{"compound": "wurtz-stannite Cu2MgSiSe4", "system": "+6.75% [010]/[100] shear strain", "method": "PBEsol", "remark": "doubtful", "mean electronic relative permittivity": 8.503, "long-wavelength refractive index (mean over directions)": 2.916}
{"compound": "NaLaScNbO6", "space_group": "R3", "method": "r2SCAN", "mean electronic relative permittivity": 4.079, "long-wavelength refractive index (mean over directions)": 2.019, "birefringence (extraordinary less ordinary index)": -0.041}
{"compound": "rock-salt BaTe", "space_group": "Fm-3m", "observed": "electronic permittivity = 5.66 (rock-salt), refractive index = 2.44 (at 589 nm)", "method": "PBEsol", "mean electronic relative permittivity": 6.243, "long-wavelength refractive index (mean over directions)": 2.499, "birefringence (extraordinary less ordinary index)": 0.000}
{"compound": "rhombohedral Ag3Rb3Sb2", "space_group": "R-3m", "method": "PBEsol", "mean electronic relative permittivity": 8.231, "long-wavelength refractive index (mean over directions)": 2.869}
{"compound": "rhombohedral Cu3Cs3As2", "space_group": "R-3m", "method": "PBEsol", "remark": "doubtful", "mean electronic relative permittivity": 7.494, "long-wavelength refractive index (mean over directions)": 2.737}
{"compound": "tetragonal RbNa2PS4", "space_group": "I-42m", "method": "LDA", "mean electronic relative permittivity": 3.702, "long-wavelength refractive index (mean over directions)": 1.924, "birefringence (extraordinary less ordinary index)": 0.013}
{"compound": "monoclinic Ca4As2ClBr", "space_group": "P2/m", "method": "PBEsol", "remark": "doubtful", "mean electronic relative permittivity": 6.173, "long-wavelength refractive index (mean over directions)": 2.485}
{"compound": "orthorhombic TaRb3Se2Po2", "space_group": "Fmm2", "method": "r2SCAN", "mean electronic relative permittivity": 4.262, "long-wavelength refractive index (mean over directions)": 2.064}
{"compound": "spinel Al2CdO4", "space_group": "Fd-3m", "method": "PBEsol", "mean electronic relative permittivity": 3.750, "long-wavelength refractive index (mean over directions)": 1.936, "birefringence (extraordinary less ordinary index)": 0.000}
{"compound": "orthorhombic ordered Cs0.25Li0.75Cl", "space_group": "Cmmm", "method": "r2SCAN+D3(BJ)", "mean electronic relative permittivity": 2.720, "long-wavelength refractive index (mean over directions)": 1.649}
{"compound": "monoclinic SnCd4SiO8", "space_group": "P2/m", "method": "PBEsol", "remark": "doubtful", "mean electronic relative permittivity": 5.284, "long-wavelength refractive index (mean over directions)": 2.299}
{"compound": "tetragonal GaAgCa2Te4", "space_group": "I-42m", "method": "PBEsol", "remark": "doubtful", "mean electronic relative permittivity": 7.003, "long-wavelength refractive index (mean over directions)": 2.646}
{"compound": "KTaO3", "space_group": "Pm-3m", "system": "+3.6% shear strain between [001] and [110]", "observed": "unstrained KTaO3 (Pm-3m): electronic permittivity = 4.3 (single crystal, infrared reflectivity); unstrained KTaO3 (cubic, Pm-3m): refractive index = 2.24 (single crystal, at 623 nm)", "method": "PBEsol", "mean electronic relative permittivity": 5.467, "long-wavelength refractive index (mean over directions)": 2.338}
{"compound": "Mg2Cd2HgTe5", "space_group": "Imm2", "method": "PBEsol", "remark": "doubtful", "mean electronic relative permittivity": 8.111, "long-wavelength refractive index (mean over directions)": 2.848}
{"compound": "ScLiS2", "space_group": "R-3m", "method": "r2SCAN+D3(BJ)", "mean electronic relative permittivity": 4.829, "long-wavelength refractive index (mean over directions)": 2.197, "birefringence (extraordinary less ordinary index)": -0.462}
{"compound": "rhombohedral ordered SnSe0.5S1.5", "space_group": "R-3m", "system": "-2.4% isotropic strain within the (0001) plane", "method": "PBEsol", "remark": "doubtful", "mean electronic relative permittivity": 8.248, "long-wavelength refractive index (mean over directions)": 2.872}
{"compound": "Fr2Li3I2Br3", "space_group": "C2/m", "method": "GAM", "mean electronic relative permittivity": 3.051, "long-wavelength refractive index (mean over directions)": 1.747}
{"compound": "orthorhombic Li2Na2K4TeSe3", "space_group": "Fmm2", "method": "AK13", "mean electronic relative permittivity": 3.108, "long-wavelength refractive index (mean over directions)": 1.763}
{"compound": "cubic SnMg4GeO8", "space_group": "F-43m", "method": "PBEsol", "mean electronic relative permittivity": 3.594, "mean lattice thermal conductivity at 300 K [W/(m K)]": 17.05, "mean lattice thermal conductivity at 300 K with a single isotope of each element [W/(m K)]": 17.53, "long-wavelength refractive index (mean over directions)": 1.896, "birefringence (extraordinary less ordinary index)": 0.000}
{"compound": "cubic Ba3GeO5", "space_group": "P-43m", "observed": "Ba3GeO5 (tetragonal): refractive index = 1.91 (at 589 nm, greatest principal value)", "method": "r2SCAN", "mean electronic relative permittivity": 3.428, "long-wavelength refractive index (mean over directions)": 1.851, "birefringence (extraordinary less ordinary index)": 0.000}
{"compound": "monoclinic Nb2GaLuO8", "space_group": "Cm", "method": "EV93", "mean electronic relative permittivity": 4.365, "long-wavelength refractive index (mean over directions)": 2.089}
{"compound": "AsTaO4", "space_group": "Pnc2", "method": "r2SCAN+D3(BJ)-ATM", "mean electronic relative permittivity": 5.328, "long-wavelength refractive index (mean over directions)": 2.308}
{"compound": "monoclinic LuYF2Cl4", "space_group": "C2", "method": "r2SCAN", "mean electronic relative permittivity": 3.304, "long-wavelength refractive index (mean over directions)": 1.818}
{"compound": "monoclinic ScSrBaSbO6", "space_group": "Cm", "method": "r2SCAN", "mean electronic relative permittivity": 4.044, "long-wavelength refractive index (mean over directions)": 2.011}